| Crystal | Space group | Case | lab value | Functional | Remark | ω_max(Γ) [cm^-1] |
|---|---|---|---|---|---|---|
| Ta2NbV3Mn6 | #65 | - | - | PET-OMat-S (machine-learned potential) | without LO-TO splitting | 334 |
| In5Ga2P7 | #119 | - | - | r²SCAN | without LO-TO splitting | 355 |
| HfVS4 | #10 | - | - | rVV10 | without LO-TO splitting | 341 |
| GaAl4N2P3 | I-4m2 | +0.8% biaxial strain in the (001) plane | - | PET-OMat-S (machine-learned potential) | without LO-TO splitting | 570 |
| Ba2TlSbO6 | #87 | external pressure of 12 GPa | - | GGA-PBEsol | without LO-TO splitting | 762 |
| wurtzite ZnTe | #186 | - | ZnTe (zinc blende, F-43m): highest zone-centre phonon = 177 cm⁻¹ (single crystal, 300 K, off-resonance Raman) | GGA-PBEsol | without LO-TO splitting | 184 |
| In4SbPBi2 | I-4 | +3% biaxial strain in the (001) plane | - | r²SCAN | without LO-TO splitting | 274 |
| Zn3GaAlS6 | R3m | - | - | MACE-MPA-0 (machine-learned potential) | without LO-TO splitting | 409 |
| ordered HgS0.25Se0.25Te0.5 | #38 | - | - | r²SCAN | without LO-TO splitting | 220 |
| cinnabar CdTe | P3121 | +2.4% biaxial strain in the (10-10) plane | unstrained CdTe (F-43m): highest zone-centre phonon = 141 cm⁻¹ (Raman scattering) | PET-MAD-S 1.6 (machine-learned potential) | without LO-TO splitting | 147 |
| A15 V3Ga | - | ε_biax = -3% in the (001) plane | - | r²SCAN | without LO-TO splitting | 284 |
| BaNiBr6 | #166 | - | - | PET-OMAD-S (machine-learned potential) | without LO-TO splitting | 262 |